{"formula": "ordered Ga0.5Al0.5BP2", "sg": "Pmm2, #25", "xc": "DFT-LDA", "E_form [eV atom⁻¹]": 0.18}
{"formula": "aluminum tantalate", "sg": "C2/m, #12", "xc": "GGA-PBE", "E_form [eV atom⁻¹]": -2.95}
{"formula": "BaIn2SbP", "sg": "P6_3mc, #186", "xc": "MACE-MPA-0 (machine-learned potential)", "E_form [eV atom⁻¹]": -0.50}
{"formula": "SrPbHf2O6", "sg": "Amm2", "xc": "PW91", "remark": "doubtful: it includes the strain energy of another functional's geometry", "E_form [eV atom⁻¹]": -3.07}
{"formula": "TaNbN2", "sg": "P-6m2", "xc": "MACE-MPA-0 (machine-learned potential)", "E_form [eV atom⁻¹]": -1.09}
{"formula": "Cd3B2Pb3C2", "sg": "P-6m2, #187", "xc": "DFT-LDA", "remark": "doubtful: it includes the strain energy of another functional's geometry", "E_form [eV atom⁻¹]": 1.24}
{"formula": "LiAuS", "sg": "P63/mmc", "xc": "PBE+D3(BJ)", "remark": "doubtful: it relaxed to a cell whose proportions differ from the given one's by over 8%", "E_form [eV atom⁻¹]": -0.54}
{"formula": "Sr3GeSe4", "sg": "Pm-3m, #221", "xc": "r²SCAN", "E_form [eV atom⁻¹]": -1.74}
{"formula": "Mg5SeTe4", "sg": "I-4", "xc": "GGA-PBE", "E_form [eV atom⁻¹]": -0.95}
{"formula": "CoRu3Si8", "sg": "Pmmm", "xc": "GGA-PBEsol", "E_form [eV atom⁻¹]": -0.42}
{"formula": "rock-salt CdTe", "sg": "Fm-3m", "xc": "r²SCAN", "E_form [eV atom⁻¹]": -0.39, "experiment": "CdTe (zincblende, F-43m): formation enthalpy = -100.8 kJ/mol (300 K)"}
{"formula": "Mn3Co3Pt2", "sg": "P4mm, #99", "xc": "GGA-PBE", "remark": "not the ground state", "E_form [eV atom⁻¹]": -0.05}
{"formula": "ordered WReS0.5Se3.5", "sg": "P3m1, #156", "xc": "PET-MAD-S 1.6 (machine-learned potential)", "remark": "doubtful: it includes the strain energy of another functional's geometry", "E_form [eV atom⁻¹]": -0.41}
{"formula": "ordered As2S1.5Te1.5", "sg": "R3m, #160", "xc": "DFT-LDA", "E_form [eV atom⁻¹]": -0.16}
{"formula": "Sn3HfTi2O9", "sg": "P4mm, #99", "xc": "SevenNet-0 (machine-learned potential)", "E_form [eV atom⁻¹]": -2.40}
{"formula": "TaW4CN4", "sg": "P-6m2", "xc": "GGA-PBEsol", "remark": "doubtful: it includes the strain energy of another functional's geometry", "E_form [eV atom⁻¹]": -0.52}
{"formula": "Cd2SeTe", "sg": "R3m", "xc": "PBE+D3(BJ)", "remark": "doubtful: it includes the strain energy of another functional's geometry", "E_form [eV atom⁻¹]": -0.43}
{"formula": "nickel cobalt sulfide", "sg": "C2/m, #12", "xc": "DFT-LDA", "remark": "doubtful: it includes the strain energy of another functional's geometry", "E_form [eV atom⁻¹]": -0.59}
{"formula": "magnesium niobate", "sg": "P4_2/mnm, #136", "xc": "GGA-PBEsol", "E_form [eV atom⁻¹]": -2.82, "experiment": "MgNb2O6 (Pbcn): formation enthalpy = -2576 kJ/mol, or -2.966 eV/atom (powder, DSC heat of reaction of MgO with Nb2O5)"}
{"formula": "indium antimonide", "sg": "Cmcm, #63", "xc": "PET-MAD-S 1.6 (machine-learned potential)", "E_form [eV atom⁻¹]": -0.05, "experiment": "InSb (cubic, F-43m): formation enthalpy = -30.5 kJ/mol (298 K)"}
{"formula": "CaMgB8", "sg": "Pmn21", "xc": "PBE+D3", "remark": "doubtful: it includes the strain energy of another functional's geometry", "E_form [eV atom⁻¹]": -0.26}
{"formula": "NaTl-type LiIn", "xc": "r²SCAN", "E_form [eV atom⁻¹]": -0.37}
{"formula": "ordered InSbS1.5Te1.5", "sg": "Cm, #8", "xc": "DFT-LDA", "E_form [eV atom⁻¹]": -0.28}
{"formula": "ordered In0.5Ga0.5As0.5Sb0.5", "sg": "Pmm2, #25", "xc": "GGA-PBE", "remark": "doubtful: it includes the strain energy of another functional's geometry", "E_form [eV atom⁻¹]": -0.17}
{"formula": "SrSnTi2O6", "sg": "P4/mmm, #123", "xc": "SCAN", "remark": "doubtful: it includes the strain energy of another functional's geometry", "E_form [eV atom⁻¹]": -2.98}
{"formula": "ordered GeS0.5Se0.25Te0.25", "sg": "Pm, #6", "xc": "MACE-MPA-0 (machine-learned potential)", "remark": "doubtful: it includes the strain energy of another functional's geometry", "E_form [eV atom⁻¹]": -0.18}
{"formula": "ordered In0.5Ga0.5N", "sg": "P3m1, #156", "xc": "PW91", "remark": "doubtful: it includes the strain energy of another functional's geometry", "E_form [eV atom⁻¹]": -0.13}
{"formula": "Zr2NTe", "sg": "P4/mmm, #123", "xc": "GGA-PBE", "E_form [eV atom⁻¹]": -0.09}
{"formula": "CaHfH6", "sg": "R-3m, #166", "xc": "GGA-PBEsol", "remark": "doubtful: it includes the strain energy of another functional's geometry", "E_form [eV atom⁻¹]": -0.42}
{"formula": "TiNbN2", "sg": "P4/mmm, #123", "xc": "GGA-PBE", "E_form [eV atom⁻¹]": -1.29}
{"formula": "BiFeO3", "sg": "R3c", "case": "spins ferromagnetic", "xc": "r²SCAN", "remark": "doubtful: it includes the strain energy of another functional's geometry", "E_form [eV atom⁻¹]": -1.35}
{"formula": "Te4Se5", "sg": "P1", "case": "P1 order with 67% unlike pairs", "xc": "GGA-PBE", "remark": "doubtful: it includes the strain energy of another functional's geometry", "E_form [eV atom⁻¹]": 0.02}